DFT results

Formula, Symmetry, Case, Method, Remark, Result, observed
orthorhombic barium tungsten oxide Ba₂WO₅, Pnma, "rubidium substituting for barium (RbBa) (site 1 of 2), site fraction 1/8", HSE, -, computed widest gap near the Fermi level 3.237 eV; computed gap between filled and empty levels 0.464 eV; net spin moment of the cell 1 μB; largest spin moment on one atom 0.283 μB, "undoped Ba2WO5 (Pnma): band gap = 3.9 eV (powder, UV-vis diffuse reflectance)"
triclinic Cd₆S₅Se, P1, "arsenic substituting for sulfur (AsS) (site 2 of 3), site fraction 1/15", RS-DDH, doubtful, computed widest gap near the Fermi level 1.038 eV, -
rhombohedral titanium bismuth iron oxide TiBi₂FeO₆, R3, "neutral bismuth vacancy (VBi) (site 2 of 2), calculated in a cell of 30 atoms", r²SCAN0, -, computed widest gap near the Fermi level 4.291 eV; computed gap between filled and empty levels 4.291 eV; net spin moment of the cell 15 μB; largest spin moment on one atom 4.259 μB, -
Sr3V2O8, R-3m, "P substituting for V, 1 in 8", r²SCAN, -, computed widest gap near the Fermi level 4.037 eV; computed gap between filled and empty levels 4.037 eV, "undoped Sr3V2O8 (R-3m): optical gap = 3.75 eV (powder, diffuse reflectance edge)"
rhombohedral GeBi₂Te₄, R3̄m, -, DD-r²SCANH, -, computed widest gap near the Fermi level 0.930 eV; computed gap between filled and empty levels 0.930 eV, band gap = 0.19 eV (trigonal)
ScGaAlN3, P63mc, -, CAM-B3LYP, -, computed widest gap near the Fermi level 7.263 eV; computed gap between filled and empty levels 7.263 eV, -
monoclinic AgNCO, P2₁/m, "chromium substituting for silver (CrAg), site fraction 1/8", DD-r²SCANH, -, computed widest gap near the Fermi level 3.451 eV; computed gap between filled and empty levels 3.451 eV; net spin moment of the cell 5 μB; largest spin moment on one atom 3.731 μB, -
GaAlTeSe, P3m1, -, HSE06+D3(BJ), -, computed widest gap near the Fermi level 1.151 eV; computed gap between filled and empty levels 1.151 eV, -
orthorhombic gallium aluminum nitride GaAl₇N₈, Amm2, -, HSE12s, -, computed widest gap near the Fermi level 4.527 eV; computed gap between filled and empty levels 4.527 eV, -
rhombohedral indium gallium nitride InGa₃N₄, R3m, "germanium substituting for indium (GeIn), site fraction 1/4", HSE, -, computed widest gap near the Fermi level 1.910 eV; computed gap between filled and empty levels 0.000 eV, "In0.25Ga0.75N (alloy, wurtzite, P63mc): band gap = 2.71 eV (film, spectroscopic ellipsometry)"
Sr2SeBr2, -, "Te substituting for Br in a sheet, 1 in 14", r²SCAN, -, computed widest gap near the Fermi level 2.730 eV; computed gap between filled and empty levels 0.725 eV, -
ScCuSe2, P3m1, "I substituting for Se (3-fold site), 1 in 18", optB88-vdW, -, computed widest gap near the Fermi level 0.845 eV; computed gap between filled and empty levels 0.000 eV, -
tetragonal La₂GeMoO₈, I4̄, "neutral oxygen vacancy (VO) (next to 1 Mo), calculated in a cell of 24 atoms", HSE, -, computed widest gap near the Fermi level 2.145 eV; computed gap between filled and empty levels 1.553 eV, -
rhombohedral yttrium copper fluoride YCuF₆, R3̄, "neutral fluorine vacancy (VF), calculated in a cell of 32 atoms", r²SCAN, -, computed widest gap near the Fermi level 3.061 eV; computed gap between filled and empty levels 0.038 eV, -
tetragonal copper titanium telluride Cu₄TiTe₄, I4̄2m, "neutral interstitial lithium atom (Liᵢ), calculated in a cell of 36 atoms", GGA-PBEsol, -, computed widest gap near the Fermi level 0.857 eV; computed gap between filled and empty levels 0.000 eV, -
hexagonal Bi₂Si₃O₉, P6₃/m, "yttrium substituting for bismuth (YBi), site fraction 1/4", HSE, -, computed widest gap near the Fermi level 5.253 eV; computed gap between filled and empty levels 5.253 eV, -
monoclinic Ba₂ZnO₂Cl₂, C2/m, "neutral barium vacancy (VBa), calculated in a cell of 28 atoms", r²SCAN+rVV10, -, computed widest gap near the Fermi level 3.873 eV; computed gap between filled and empty levels 0.256 eV, -
CsNaC2, Pbcm, "Si substituting for C (5-fold site), 1 in 16", DD-RSH-CAM, -, computed widest gap near the Fermi level 5.148 eV; computed gap between filled and empty levels 5.148 eV, -
galena (PbS), Fm3̄m, "selenium substituting for sulfur (SeS), x_Se = 12.5%", M06-HF, -, computed widest gap near the Fermi level 5.338 eV; computed gap between filled and empty levels 5.338 eV, undoped PbS (Fm-3m): band gap = 0.41 eV (bulk)
orthorhombic cesium lithium hafnium selenide Cs₂Li₂HfSe₄, C222, "neutral antisite lithium on the hafnium sublattice (LiHf), calculated in a cell of 36 atoms", DD-RSH-CAM, doubtful, computed widest gap near the Fermi level 2.055 eV; computed gap between filled and empty levels 2.055 eV, -
chalcopyrite AgAlS₂, -, "tin substituting for sulfur (SnS), x_Sn = 5%", HISS, doubtful, computed widest gap near the Fermi level 1.318 eV, "undoped AgAlS2 (chalcopyrite, I-42d): band gap = 3.13 eV"
tetragonal cadmium mercury zinc telluride CdHg₂ZnTe₄, P4̄m2, "antimony substituting for cadmium (SbCd), site fraction 1/4", HSE, -, computed widest gap near the Fermi level 0.546 eV; computed gap between filled and empty levels 0.000 eV, -
tetragonal Ag₂GaBO₄, I4̄, "cadmium substituting for gallium (CdGa), site fraction 1/5", GGA-PBEsol, -, computed widest gap near the Fermi level 0.276 eV; computed gap between filled and empty levels 0.000 eV, -
monoclinic magnesium cadmium zinc oxide Mg₂CdZn₄O₇, Cm, -, HSE12s, -, computed widest gap near the Fermi level 3.045 eV; computed gap between filled and empty levels 3.045 eV, -